orthorhombic KBa7Ni9Ru3Zn4GeAs15 (No. 25) by DFT-r2SCAN → bulk modulus B 60 GPa
cubic In3TaTe4 (No. 217) by DFT-r2SCAN → bulk modulus B 19 GPa
monoclinic Cu3Ga2IrO6 (No. 12) by r2SCAN+U → bulk modulus B 176 GPa
orthorhombic TaW2Ga2B4 (No. 71) by DFT-r2SCAN → bulk modulus B 265 GPa
orthorhombic calcium silicon nitride (No. 19) by DFT-r2SCAN → bulk modulus B 141 GPa
monoclinic Ba6Pt2Se (No. 12) by r2SCAN+rVV10 → bulk modulus B 16 GPa
Y17Zr20N40 (R-3m) by DFT-r2SCAN → bulk modulus B 174 GPa
LaAlSi (I41md) by r2SCAN+rVV10 → bulk modulus B 84 GPa
triclinic Ag8Mn7ThF48 (No. 2) by r2SCAN+U → bulk modulus B 29 GPa
Pb3HfO8 (P2/c) by DFT-r2SCAN → bulk modulus B 143 GPa
orthorhombic Sr3TeS2 (No. 71) by r2SCAN+rVV10 → bulk modulus B 46 GPa
orthorhombic CdBe2S3 (No. 36) by r2SCAN+rVV10 → bulk modulus B 85 GPa
CaGeWO6 (Pna21) by DFT-r2SCAN → bulk modulus B 152 GPa
Na2GeTeO6 (R3) by DFT-r2SCAN → bulk modulus B 94 GPa
tetragonal ScZrP2 (No. 129) by r2SCAN+rVV10 → bulk modulus B 125 GPa
OsTeS (P213) by r2SCAN+rVV10 → bulk modulus B 167 GPa
half-Heusler TiNiSn (F-43m) by DFT-r2SCAN → bulk modulus B 137 GPa [expt.: bulk modulus = 124.9 GPa]
orthorhombic KRh2GeAs (No. 63) by DFT-r2SCAN → bulk modulus B 45 GPa
Ra2Sc5In3O2 (I4/mmm) by DFT-r2SCAN → bulk modulus B 34 GPa
cubic La3AlBr3 (No. 214) by r2SCAN+rVV10 → bulk modulus B 31 GPa
rhombohedral Ca3CdZnAs2Se2 (No. 160) by r2SCAN+rVV10 → bulk modulus B 58 GPa
monoclinic Rh5AgSn2 (No. 12) by DFT-r2SCAN → bulk modulus B 196 GPa
LiZn8GaSe2S8 (P21) by r2SCAN+rVV10 → bulk modulus B 70 GPa
orthorhombic BaLaSiN3 (No. 64) by DFT-r2SCAN → bulk modulus B 120 GPa
In4TiS4 (P21/c) by r2SCAN+rVV10 → bulk modulus B 20 GPa
Tl8Al4Si2Te3Se11 (P1) by r2SCAN+rVV10 → bulk modulus B 27 GPa
CuSbS3 (R-3) by r2SCAN+rVV10 → bulk modulus B 45 GPa
trigonal CsPt2In3 (No. 164) by r2SCAN+rVV10 → bulk modulus B 45 GPa
tetragonal BaCu11 (No. 141) by DFT-r2SCAN → bulk modulus B 101 GPa
NaSc5Ir4Ag2 (P4/mmm) by DFT-r2SCAN → bulk modulus B 96 GPa
monoclinic LuHf2(CN2)N3 (No. 12) by DFT-r2SCAN → bulk modulus B 98 GPa
rhombohedral B6PoO12 (No. 148) by r2SCAN+rVV10 → bulk modulus B 63 GPa